{"formula": "monoclinic C7H16N8O4S2", "sg": "C2, No. 5", "xc": "r2SCAN+rVV10", "cell volume per atom [Å³ per atom]": 9}
{"formula": "rhombohedral LaLuO2", "sg": "R-3m, No. 166", "xc": "r²SCAN", "cell volume per atom [Å³ per atom]": 15}
{"formula": "hexagonal SrPd3Ga2", "sg": "P6/mmm, No. 191", "xc": "r²SCAN", "cell volume per atom [Å³ per atom]": 18}
{"formula": "Cs3TlCr2Br9", "sg": "P-3m1", "xc": "r2SCAN+U+rVV10", "cell volume per atom [Å³ per atom]": 33}
{"formula": "triclinic Sr6Sb2O11", "sg": "P1, No. 1", "xc": "r²SCAN", "cell volume per atom [Å³ per atom]": 15}
{"formula": "monoclinic C4H6CuN6S2", "sg": "P21/c, No. 14", "measured": "volume = 11.22 Å³/atom (150 K, diffraction)", "xc": "r2SCAN+rVV10", "cell volume per atom [Å³ per atom]": 11}
{"formula": "cubic Mg7TiH16", "sg": "Fm-3m, No. 225", "xc": "r²SCAN", "cell volume per atom [Å³ per atom]": 9}
{"formula": "orthorhombic MgRu5Ga6", "sg": "Immm, No. 71", "xc": "r²SCAN", "cell volume per atom [Å³ per atom]": 14}
{"formula": "LaPdBi", "sg": "F-43m", "xc": "r2SCAN+rVV10", "cell volume per atom [Å³ per atom]": 27}
{"formula": "trigonal Y3Ga5SnO14", "sg": "P321, No. 150", "xc": "r²SCAN", "cell volume per atom [Å³ per atom]": 12}
{"formula": "trigonal LaScNi2Sn2", "sg": "P-3m1, No. 164", "xc": "r²SCAN", "cell volume per atom [Å³ per atom]": 21}
{"formula": "HfCrSi", "sg": "P4/nmm", "xc": "r²SCAN", "cell volume per atom [Å³ per atom]": 16}
{"formula": "orthorhombic Hf2AgN", "sg": "Cmcm, No. 63", "xc": "r²SCAN", "cell volume per atom [Å³ per atom]": 16}
{"formula": "tetragonal Ti4MoTe4", "sg": "I4/m, No. 87", "xc": "r²SCAN", "cell volume per atom [Å³ per atom]": 23}
{"formula": "orthorhombic Eu2CrO3", "sg": "Immm, No. 71", "xc": "r2SCAN+U", "cell volume per atom [Å³ per atom]": 14}
{"formula": "tetragonal La2Au4Zn3In", "sg": "P-4m2, No. 115", "xc": "r²SCAN", "cell volume per atom [Å³ per atom]": 22}
{"formula": "orthorhombic Mg2GeO4", "sg": "Fddd, No. 70", "measured": "Mg2GeO4 (Fd-3m): volume = 10.01 Å³/atom (diffraction)", "xc": "r²SCAN", "cell volume per atom [Å³ per atom]": 11}
{"formula": "tetragonal InSn2Sb3", "sg": "I4/mmm, No. 139", "xc": "r2SCAN+rVV10", "cell volume per atom [Å³ per atom]": 28}
{"formula": "orthorhombic LaBi3O4Br4", "sg": "Amm2, No. 38", "xc": "r2SCAN+rVV10", "cell volume per atom [Å³ per atom]": 21}
{"formula": "tetragonal Ni15ZnSi4", "sg": "P4/mmm, No. 123", "xc": "r²SCAN", "cell volume per atom [Å³ per atom]": 11}
{"formula": "monoclinic BaGa2Ge2O8", "sg": "C2/c, No. 15", "measured": "volume = 15.65 Å³/atom (diffraction)", "xc": "r²SCAN", "cell volume per atom [Å³ per atom]": 16}
{"formula": "rhombohedral MgZn17In", "sg": "R3m, No. 160", "xc": "r²SCAN", "cell volume per atom [Å³ per atom]": 16}
{"formula": "Sr2ZnF6", "sg": "Cmce", "xc": "r²SCAN", "cell volume per atom [Å³ per atom]": 14}
{"formula": "orthorhombic ordered SnSe1.5S0.5", "sg": "Pmn21, No. 31", "xc": "r2SCAN+rVV10", "cell volume per atom [Å³ per atom]": 26}